GaSBr (Pmn21) by rVV10 -> lowest zone-center optical phonon frequency (negative if imaginary) 43.85 cm⁻¹
SrMg2InSn (I4mm, tetragonal) by r2SCAN meta-GGA -> ΔH_f -0.48 eV atom⁻¹
Rb2Se (Fdd2, orthorhombic), lattice parameters set to Cs2Se values by r2SCAN meta-GGA -> mean high-frequency relative permittivity 3.252, direction-averaged n(0) 1.803
LiNbO2 (P63/mmc, hexagonal) by PBEsol+DMFT -> max. long-lived d moment (PM state) 0.034 μ_B, maximum short-time (τ = 0) d-shell moment 1.511 μ_B
ZrGe2 (P6222) by WC -> DOS near E_F (about ±0.2 eV) 0.432 states/eV per atom
RbPbIrH6 (P3m1, trigonal), lattice parameters set to KPbIrH6 values by r2SCAN meta-GGA -> average distance from each atom to its closest neighbor 1.874 Å, mean Rb-site bond distance (CN = 9) 2.767 Å
GaAlS2Se (Cm, monoclinic), +2.4% strain applied along the [010] axis by r2SCAN meta-GGA -> V/N 23.4 Å3/atom
Si2CN4 (Aea2), +1% biaxial strain in the (001) plane by HSE06 hybrid DFT -> theoretical minimum direct band gap 5.836 eV
LaScO3 (P-6m2, hexagonal) by vdW-DF3-opt2 -> V/N 18.5 Å3/atom [experimental value: LaScO3 (Pnma): volume = 13.31 Å³/atom (diffraction)]
CdI2-type PdTe2 by BEEF-vdW -> DOS near E_F (about ±0.2 eV) 0.504 states/eV per atom, mean Fermi velocity ⟨v_F⟩ 6.357 10⁵ m/s
Ti4C3O (Cmmm, orthorhombic) by HSE06 hybrid DFT -> ΔH_f -1.49 eV atom⁻¹
LaCoAl5 (P4/mmm) by PBEsol+SOC -> DOS near E_F (about ±0.2 eV) 0.281 states/eV per atom
In4N3As (P3m1, trigonal), -3.6% strain applied along the [0001] axis by r2SCAN meta-GGA (remark: doubtful: the k-mesh, or the interpolation on it, may be too coarse) -> shortest In–neighbor distance in the first coordination shell 2.144 Å, longest In bond length in the first coordination shell 2.221 Å
Zn3GaO4 (I-42m, tetragonal) by DFT-LDA -> DOS near E_F (about ±0.2 eV) 0.102 states/eV per atom
Mg3TaIr4 (P4/mmm, tetragonal) by DFT (PBEsol) -> ΔH_f -0.49 eV atom⁻¹
Rb2GeF4Br2 (I4/mmm, tetragonal) by HSE06+BSE -> lowest direct exciton binding energy 2.086 eV, E_opt (first bright exciton) 4.083 eV, refractive index n at 589 nm with electron-hole interaction 1.690
Mg2NbPd3 (P4/mmm, tetragonal) by r2SCAN+D3(BJ)+SOC -> DOS near E_F (about ±0.4 eV) 0.412 states/eV per atom
Ta2NbAsSb2 (Amm2, orthorhombic) by HSE12s -> bulk modulus 158 GPa
CsScCdF6 (P312, trigonal) by DFT (PBEsol) -> theoretical E_gap 5.21 eV
Sr3CaZn2 (P4/mmm, tetragonal) by DFT (PBEsol) -> in-plane ρ_0 × λ (⊥ c) 21.00 10⁻¹⁶ Ω m², bulk resistivity × MFP, c direction 38.26 10⁻¹⁶ Ω m², Poisson's ratio (Voigt–Reuss–Hill average) 0.210, polycrystalline longitudinal sound velocity 3.461 km s⁻¹, shear sound speed (polycrystalline) 2.095 km s⁻¹, elastic-constant Debye temperature T_D 213.4 K
Mg2Si (Fm-3m, cubic), +1.2% strain applied along the [001] axis by r2SCANh -> V/N 21.2 Å3/atom [experimental value: unstrained Mg2Si (Fm-3m): volume = 21.22 Å³/atom (diffraction)]
Ga6P2AsSb3 (P3m1, trigonal) by GAM -> second-order elastic constant C44 31.67 GPa, Poisson's ratio (Voigt–Reuss–Hill average) 0.209, theoretical Vickers hardness (H_v, empirical model) 5.318 GPa, polycrystalline longitudinal sound velocity 4.479 km s⁻¹, shear sound speed (polycrystalline) 2.717 km s⁻¹, elastic-constant Debye temperature T_D 299.1 K
Ir2PdCd3 (Cmmm) by SevenNet-0 (machine-learned potential) (remark: without LO-TO splitting) -> top zone-centre optical mode 178 cm⁻¹
Sb4GaNAs4 (I-4, tetragonal) by AM05 -> DOS near E_F (about ±0.2 eV) 0.214 states/eV per atom